First-principles data

formula  symmetry  case  functional  computed band gap [eV]  observed
ordered Ga₀.₂₅Al₀.₇₅N  P4̄3m, no. 215  -  evGW0@PBEsol  4.98  Ga0.25Al0.75N (alloy, wurtzite, P63mc): band gap 5.25 eV (film, 300 K, deep-UV photoluminescence)
A15 SnTa₃  -  (001) biaxial strain, ε = -1.2%  HSE12s  0.00  unstrained SnTa3 (A15, Pm-3n): band gap 0 eV (a metal, no gap)
Li₃H₃I₂ClBr₃  Cm, no. 8  -  DD-RSH-CAM+SOC  6.24  -
BiLuRa₂O₆  C2/m, no. 12  constrained to the Ra₂LaBiO₆ lattice  HSE  2.33  -